DFT results

Task: estimate the r2SCAN+D3(BJ) result for Ga2AlBAs4 (Cm).
Answer: calculated largest eigenvalue gap in the neighborhood of the Fermi level 0.813 eV and calculated occupied-unoccupied gap 0.813 eV

Q: What does r2SCAN+D3(BJ) give for a neutral Te vacancy in CdZn2S2Te (P3m1) (24-atom cell)?
A: The calculated largest eigenvalue gap in the neighborhood of the Fermi level is 1.155 eV and the calculated occupied-unoccupied gap is 1.155 eV.

Q: What does DFT-r2SCAN give for Al on the Cd site (Al_Cd) (site 3 of 4) in Cd4Zn2SeTe5 (P1) (1 out of 8)?
A: The calculated largest eigenvalue gap in the neighborhood of the Fermi level is 0.798 eV and the calculated occupied-unoccupied gap is 0.000 eV.

Task: estimate the DFT-HSE06 result for Ga on the Si site (Ga_Si) (site 1 of 2) in MgBeSi2P4 (I-4) (1 out of 10) (remark: doubtful: the cells may be in different spin or electronic states, so their differences needn't come from the stated change).
Answer: calculated largest eigenvalue gap in the neighborhood of the Fermi level 1.884 eV

Task: estimate the PBE0@PBE result for MgZn2O3 (I-4m2).
Answer: calculated largest eigenvalue gap in the neighborhood of the Fermi level 3.990 eV and calculated occupied-unoccupied gap 3.990 eV
In experiments on MgZn2O3 (alloy, P63mc), the band gap is 3.99 eV (film, optical transmission).

Q: What does RS-DDH give for ordered AgBr0.75I0.25 (I-42m)?
A: The calculated largest eigenvalue gap in the neighborhood of the Fermi level is 2.794 eV and the calculated occupied-unoccupied gap is 2.794 eV.
Measurements on AgBr0.75I0.25 (alloy, Fm-3m) find a band gap of 2.45 eV (4.2 K, analysis of the indirect optical absorption edge).

Task: estimate the SOGGA11 result for Ge substituting for In (site 3 of 8) in In8Te2Se3S3 (Pm) (1 in 16) (remark: doubtful: the moment doesn't fit the electron count, so bands are partly filled on this k-mesh).
Answer: calculated largest eigenvalue gap in the neighborhood of the Fermi level 0.350 eV and calculated occupied-unoccupied gap 0.000 eV

Q: What does DSH give for F on the O site (F_O) (4-fold site) in M-type GdTaO4 (C2/c) (doped with 12.5% fluorine)?
A: The calculated largest eigenvalue gap in the neighborhood of the Fermi level is 4.792 eV, the calculated occupied-unoccupied gap is 1.603 eV and the largest on-site spin moment is 6.977 μB.